Calculated properties

Within GGA-PBEsol, rhombohedral CdMnSeTe (R3m, #160) (magnetic moments reversed on every other (101̄0) plane) is found to have an average volume per atom of 28.5 Å3/atom. Within PBE+D3(BJ), monoclinic InTaAs₂Cl₂ (Pm, #6) (+1.6% (001) biaxial strain) is found to have an average volume per atom of 26.3 Å3/atom. Within GGA-PBEsol, tetragonal Pb₂In (I4/mmm, #139) is found to have an average volume per atom of 28.6 Å3/atom. rhombohedral Sc₂InAlN₄ (R3̄m, #166) (uniaxial strain ε = +2% along [0001]) was studied in GGA-PBEsol, where its average volume per atom equals 11.0 Å3/atom. trigonal Sn₂CGe (P3m1, #156) was studied in vdW-DF, where its average volume per atom equals 24.5 Å3/atom. trigonal RuIrNi (P3m1, #156) was studied in GGA-PBE, where its average volume per atom equals 13.3 Å3/atom. Pb3SnTi2O9 (Cmmm) was studied in SevenNet-l3i5+D3(BJ) (machine-learned potential), where its average volume per atom equals 12.8 Å3/atom. Experimentally, NaH2AlCO5 (Imma) has a volume of 9.84 Å³/atom (diffraction). Within MACE-MPA-0 (machine-learned potential), orthorhombic NaH₂AlCO₅ (Imma, #74) is found to have an average volume per atom of 10.2 Å3/atom. TaNbV2N4 (Pm) (-0.75% uniaxial strain along [100]) was studied in GGA-PBE, where its average volume per atom equals 9.8 Å3/atom. Within GGA-PBEsol, orthorhombic FePt₂Cu (Pmmm, #47) is found to have an average volume per atom of 13.5 Å3/atom. Within SevenNet-l3i5 (machine-learned potential), cubic SnGe (F4̄3m, #216) is found to have an average volume per atom of 28.9 Å3/atom. stannite-type Cu₂ZnGeTe₄ (+1% (001) biaxial strain) was studied in CHGNet 0.3.0 (machine-learned potential), where its average volume per atom equals 28.1 Å3/atom. Experiment gives SiC (R3m) a volume of 10.34 Å³/atom (51-layer polytype, diffraction). Within Vashishta (force field), 51R-SiC is found to have an average volume per atom of 10.3 Å3/atom. Within Stillinger-Weber (force field), monoclinic Cd₃HgS₃Se (Pm, #6) is found to have an average volume per atom of 25.6 Å3/atom. tetragonal BaSrZrSnO₆ (P4/nmm, #129) was studied in GGA-PBEsol, where its average volume per atom equals 14.0 Å3/atom. As measured, CdCl2 (R-3m) has a volume of 24.94 Å³/atom (diffraction). Within rVV10, rhombohedral CdCl₂ (R3̄m, #166) is found to have an average volume per atom of 25.3 Å3/atom. orthorhombic V₃O₂F₄ (Pmn2₁, #31) was studied in PET-OMat-S (machine-learned potential), where its average volume per atom equals 12.1 Å3/atom. In experiments on unstrained LuH2 (Fm-3m), the volume is 10.62 Å³/atom (diffraction). fluorite-type LuH₂ (Fm3̄m, #225) (-2% (001) biaxial strain) was studied in GGA-PBEsol, where its average volume per atom equals 10.0 Å3/atom. In the lab, BaMnO3 (P63/mmc) shows a volume of 13.54 Å³/atom (diffraction). 2H-BaMnO₃ (P6₃/mmc, #194) was studied in PBEsol+U, where its average volume per atom equals 13.5 Å3/atom. Within MACE-MPA-0 (machine-learned potential), L10 PdFe is found to have an average volume per atom of 14.0 Å3/atom. Within SevenNet-l3i5 (machine-learned potential), tetragonal KLi₂AsO₄ (I4̄2m, #121) is found to have an average volume per atom of 13.1 Å3/atom. Within GGA-PBEsol, tetragonal Pb₂HfZrO₆ (P4/mmm, #123) is found to have an average volume per atom of 14.1 Å3/atom. monoclinic PtNiGeSi (Pm, #6) (-2.4% (001) biaxial strain) was studied in GGA-PBE, where its average volume per atom equals 14.3 Å3/atom. orthorhombic SrPbZr₂O₆ (Pmm2, #25) (uniaxial strain ε = +0.5% along [010]) was studied in SevenNet-l3i5 (machine-learned potential), where its average volume per atom equals 15.1 Å3/atom.